First-principles data

ScV$_{2}$O$_{6}$ in Cm was studied in r2SCAN+U and HSE06, where its longitudinal piezoelectric e constant maximised over direction equals 2.18 C m⁻², its magnitude of the hydrostatic piezoelectric strain constant equals 4.7 pC/N and its maximum k_t² equals 3.8 %. samarium orthovanadate (SmVO$_{4}$) in I4$_{1}$/amd was studied in r²SCAN, where its ε(0) equals 10.7. As measured, SmVO4 (I41/amd) has a static permittivity of 11.7 (polycrystal, 96% dense, microwave dielectric measurement). LiSrBi in Pnma (calculated at 600 K) was studied in r2SCAN+rVV10, where its phonon thermal conductivity equals 1.2 W/(m K), its lattice contribution to thermal conductivity in the isotopically pure limit equals 1.2 W/(m K), its lattice thermal conductivity at a crystallite size of 100 nm equals 1.0 W/(m K), its phononic thermal diffusivity equals 0.83 mm²/s, its C$_{V}$/V equals 1.43 MJ/(m³ K) and its heat-capacity-weighted anharmonic linewidth-to-frequency ratio in percent equals 5.5. beta-dimagnesium silicate was studied in r²SCAN, where its ε$_{∞}$ equals 2.87, its ε$_{ion}$ equals 4.75, its refractive index equals 1.70, its Δn equals 0.015, its below-gap reflectance equals 0.067 and its high-frequency polarizability α$_{∞}$ equals 6.17 Å³ per formula unit. When Mg2SiO4 (Imma) is measured, the refractive index is 1.702 (beta, mean index of birefringent phase). When Mg2SiO4 (forsterite, Pnma) is measured, the size of the birefringence is 0.035 (at 589 nm, gamma minus alpha).